With DFT (PBEsol), we obtain for a nanosheet of InSbTe3 (remark: doubtful) an electron work function of 4.98 eV.
As measured, NbSe2 (P63/mmc) has a work function of 5.9 eV. Calculations on a nanosheet of NbSe2 in P6_3/mmc, #194 (3-layer) with vdW-DF-cx yield an electron work function of 5.70 eV.
As measured, ZrN (Fm-3m) has a work function of 3.9 eV. Calculations on rock-salt ZrN(001) surface (slab thickness = 11.4 Å) with DFT (PBEsol) yield an electron work function of 2.42 eV.
Calculations on a slab cut parallel to the (10-10) plane of Ta2C (~8 Å thick, outermost Ta replaced by V) with DFT (PBEsol) yield an electron work function of 3.42 eV.
Calculations on the (100) surface of Rb2PdAgF6 in I4/mmm (12.2 Å film) with DFT (r2SCAN) yield an electron work function of 5.40 eV.
Calculations on the (110) surface of CdO in Fm-3m (8.3 Å film) with BLYP yield an electron work function of 4.79 eV.
With DFT (PBEsol), we obtain for FeCo(11-20) surface in R-3m, #166 (slab thickness = 7.5 Å) an electron work function of 4.21 eV.
With DFT-LDA, we obtain for TaTiGe2Si2(110) surface in F222, #22 (slab thickness = 8.5 Å) an electron work function of 4.41 eV.
With AM05, we obtain for a slab cut parallel to the (100) plane of ZrTaN (~8 Å thick, outermost Zr replaced by Hf) an electron work function of 3.47 eV.
With DFT (r2SCAN), we obtain for InCuO2(11-20) surface in P3m1, #156 (slab thickness = 7.0 Å) an electron work function of 4.71 eV.
Calculations on AlB2(11-20) surface in P6/mmm, #191 (slab thickness = 7.5 Å) with DFT-LDA yield an electron work function of 5.06 eV.
Calculations on a slab cut parallel to the (010) plane of AlGa2P3 (around 12 Å thick, {110} surface in the parent cubic setting, substitutional N on the outermost P sites) with DFT (PBE) yield an electron work function of 4.93 eV.
Calculations on BiZn(001) surface in Pbca, #61 (slab thickness = 12.3 Å) with DFT-LDA yield an electron work function of 4.35 eV.
With DFT (PBE), we obtain for Cu3Pt2(10-11) surface in R-3m, #166 (slab thickness = 6.9 Å) an electron work function of 4.97 eV.
Calculations on a lead dopant on an antimony site (PbSb) (site 2 of 2) in a sheet of BiSb3O4Br4 (1 of 6 replaced) with WC (remark: doubtful) yield an electron work function of 6.61 eV.
Calculations on Sr2N(11-20) surface in R-3m, #166 (slab thickness = 9.5 Å) with DFT (PBE) yield an electron work function of 2.00 eV.